HSE06@PBE gives YGa2N3 (Cm) (at 5 GPa) a calculated band gap of 2.5 eV.
GGA-PBE predicts that Ru3VZr2Si3 (Amm2) has a magnetic moment of 0.2 μB/atom.
GGA-PBEsol gives HZO (Pc) a lattice constant a of 5.027 Å, a lattice constant b of 5.230 Å, a lattice constant c of 5.047 Å, a density of 8.351 g/cm³, a mean distance to the nearest neighbour of 2.060 Å and a β of the conventional cell of 90.37 °.
GGA-PBE gives Al5Rh4Ru (P4/m) a calculated band gap of 0.0 eV.
GGA-PBEsol gives HfZrN2O (Cm) a formation energy of -2.3 eV/atom.
GGA-PBE predicts that RuMnAs (P-62m) (at 6 GPa) has a density of states within about 0.2 eV of the Fermi level of 0.438 states/eV per atom, a spin polarisation near the Fermi level of -36.78 % and a largest spin moment on one atom of 3.947 μB.
r2SCAN+rVV10 predicts that Ti5Hf2N7 (C2/m) (C2/m order with 43% unlike pairs) (remark: doubtful: it includes the strain energy of another functional's geometry) has an energy relative to the C2/m order with 52% unlike pairs of -7.093 meV/atom.
AM05 gives Cu5Ni4Co (P-6m2) a density of states within about 0.2 eV of the Fermi level of 0.939 states/eV per atom, a spin polarisation near the Fermi level of -25.17 % and a largest spin moment on one atom of 1.564 μB.
GGA-PBEsol predicts that SnZrBa2O6 (P4/mmm) has an electron effective mass of 0.40 m_e.
PBE+D3(BJ) gives MoTiS2Te2 (P-6m2) (-1.5% biaxial strain in the (0001) plane) a lattice constant a of 3.350 Å, a lattice constant c of 12.55 Å, a density of 6.304 g/cm³, a mean distance to the nearest neighbour of 2.572 Å, a shortest distance from S to its first shell of neighbours of 2.439 Å and a longest distance from S to its first shell of neighbours of 2.439 Å.
GGA-PBEsol predicts that Pb2Lu2O7 (C2/m) has a calculated smallest direct gap of 1.116 eV.
GGA-PBEsol predicts that tetragonal perovskite TaSrNO2 (+1.5% biaxial strain in the (100) plane) has an electron effective mass of 0.45 m_e.
PBE0 predicts that Cs2AgBiCl6 double perovskite (Fm-3m) has a calculated band gap of 3.5 eV. As measured, it has a band gap of 2.77 eV (cubic double perovskite, powder, optical absorption).
GGA-PBE gives a 2D sheet of SnHfSe2S2 (+1.6% uniaxial strain in its plane, at right angles to a shortest lattice vector) a lattice constant a of 3.706 Å, a lattice constant b of 6.714 Å, a mean distance to the nearest neighbour of 2.581 Å, a height between the outermost atoms of 3.076 Å, a shortest distance from Hf to its first shell of neighbours of 2.481 Å and a longest distance from Hf to its first shell of neighbours of 2.790 Å.
LDA gives Al3PAs2 (I-4m2) (+1.5% uniaxial strain along [100]) a volume of 22 Å³/atom.
GGA-PBEsol predicts that ordered chalcopyrite zinc tin phosphide (+2.4% biaxial strain in the (100) plane) has a volume of 23 Å³/atom.